crystal; space group; system; observed; method; remark; result
TiGeSi2O8; #71; (100) biaxial strain, ε_∥ = +2%, ε_⊥ = 0; -; DFT-r2SCAN; -; theoretical band gap 2.1 eV
ordered CdHf0.5Ti0.5O3; #146; biaxially strained by -1% in the (0001) plane; -; DFT-PBEsol; -; strain normal to the (0001) plane 1.176 %
FeCo4; #139; under uniaxial strain of -2% in the [100] direction; -; MEAM (force field); -; volume 11 Å³ per atom
zinc-blende Si0.5Ge0.5; #216; biaxially strained by +0.75% in the (001) plane; -; DFT-PBE; -; volume 22 Å³ per atom
wurtzite AlAs; #186; -; AlAs (zinc blende, F-43m): highest zone-centre phonon = 363 cm⁻¹ (Raman); DFT (LDA); without LO-TO splitting; highest zone-center phonon frequency 366 cm⁻¹
PbSi3C2Ge2; #6; -; -; DFT-PBE; -; "lattice constant a 6.246 Å; lattice constant b 3.211 Å; lattice constant c 14.22 Å; density 5.461 g/cm³; mean distance to the nearest neighbour 2.134 Å; β of the conventional cell 100.9 °"
HfZr2Se6; #164; -; -; WC; doubtful: it includes the strain energy of another functional's geometry; formation energy -1.1 eV per atom
ordered Sn0.5GeSi1.5N4; #6; -; -; PET-OMat-S (machine-learned potential); -; "shear modulus (Hill average) 78.54 GPa; Young's modulus (Hill average) 201.5 GPa; Poisson's ratio (Hill average) 0.282; Vickers hardness (empirical estimate) 11.86 GPa; longitudinal speed of sound in a polycrystal 7.611 km/s; transverse speed of sound in a polycrystal 4.190 km/s"
Cu2CdSnO4; #164; -; -; SevenNet-l3i5 (machine-learned potential); -; formation energy -0.8 eV per atom
Pb2ZrTiO6; I4mm; +1% biaxial strain in the (100) plane; -; HSEsol; -; theoretical smallest direct gap 3.838 eV
VHI; #194; under 2 GPa; -; DFT (LDA); -; theoretical band gap 0.0 eV
HfNbSnO6; #44; -; -; MACE-MPA-0 (machine-learned potential); -; formation energy -2.6 eV per atom
CrMo3N4; #186; under 5 GPa; -; WC; -; density of states within about 0.4 eV of the Fermi level 0.462 states/eV per atom
LaIr3GeSi; #194; -; -; DFT-r2SCAN; doubtful: it includes the strain energy of another functional's geometry; formation energy -0.9 eV per atom
WNbCSi; #160; biaxially strained by +2.4% in the (0001) plane; -; DFT-PBE; -; "density of states within about 0.2 eV of the Fermi level 0.730 states/eV per atom; mean Fermi velocity 3.890 10⁵ m/s; energy relative to the unstrained cell 9.216 meV/atom; mean in-plane stress, positive in tension 4.763 GPa"
WSi4C5; R3m; -; -; GFN1-xTB (tight binding); -; volume 12 Å³ per atom